Calculated properties

HSE gives CoCu₆Pt₅ (P6̄2m) (remark: doubtful) a mean atomic volume of 13.6 Å^3/atom.

DFT-LDA predicts that MgZnSe2 (R-3m) (-3.6% biaxial strain in the (10-10) plane) has a mean atomic volume of 18.2 Å^3/atom.

HSE gives InMg₃Ni₂Rh₂ (Fmmm) ((100) biaxial strain, ε = +3%) a mean atomic volume of 15.1 Å^3/atom.

PET-OMat-S (machine-learned potential) gives Pb₄S₃Se (Pmmn) a mean atomic volume of 33.7 Å^3/atom.

r²SCAN+SOC gives Lu2Sn (P63/mmc) a mean atomic volume of 25.3 Å^3/atom.

r²SCAN gives C₅PbSi₄ (P3m1) a mean atomic volume of 11.7 Å^3/atom.

GGA-PBEsol gives Co₄Si (I4/m) a mean atomic volume of 10.3 Å^3/atom.

r²SCAN+SOC predicts that In2B2P3Sb (R3m) has a mean atomic volume of 20.2 Å^3/atom.

HSE gives Mg₂N₂Zr (P3̄m1) (uniaxial strain ε = -3% along [0001]) a mean atomic volume of 13.3 Å^3/atom.

r²SCAN-L gives rubidium tellurite (Rb₂TeO₃) (P321) ((0001) biaxial strain, ε = -1.5%) a mean atomic volume of 22.3 Å^3/atom. Experimentally, unstrained Rb2TeO3 (C2/m) has a volume of 22.73 Å³/atom (diffraction).

MACE-MPA-0+D3(BJ) (machine-learned potential) predicts that half-Heusler BiRhZr ((001) biaxial strain, ε = +1%) has a mean atomic volume of 21.9 Å^3/atom.

mBEEF predicts that HfInNZr (P3̄m1) has a mean atomic volume of 16.8 Å^3/atom.